Simulation summary

crystal, symmetry, system, method, remark, WF [eV], experiment
TaAl, R-3m, "(10-10) surface, 5.1 Å film", PBE, -, 4.15, -
TiHfCN, R3m, "(11-20) slab, 9.4 Å thick film", PBE, -, 2.98, -
bcc Fe, -, "(001) slab, 7.0 Å thick film", PBEsol, -, 4.00, work function = 4.67 eV ((001) face)
Si3C2Ge, I-4m2, "(100) slab, 6.5 Å thick film", PBE, -, 4.66, -
TiTaGe2Si2, C2, "(100) slab, 8.5 Å thick film", PBEsol, -, 4.35, -
rutile-type WO2, -, "(100) slab, 12.4 Å thick film", r2SCAN+rVV10, -, 6.15, WO2 (P21/c): work function = 4.95 eV
TaWS2Se2, Pm, "sheet, 2 layers", r2SCAN+rVV10, doubtful, 5.69, -
CsRb, -, "(010) thin film, slab thickness of about 13 Å, indexed in the ordered cell, Cs atoms nearest the surface replaced with Ba", PBE+D3(BJ), -, 2.36, -
NiSi, Pmmn, "(001) slab, 9.4 Å thick film", PBE, -, 4.63, NiSi (Pnma): work function = 4.84 eV
Pt2GeSi, -, "(100) thin film, ~10 Å thick ({110} of the parent tetragonal lattice), outermost Ge replaced by Sn", r2SCAN+rVV10, doubtful, 4.40, -
ZrTiSe4, P2/m, "2D slab, 3-layer-thick film", vdW-DF-cx, -, 5.51, -
CuNiSeTe, R3m, "(11-20) slab, 3.7 Å thick film", BLYP, -, 4.23, -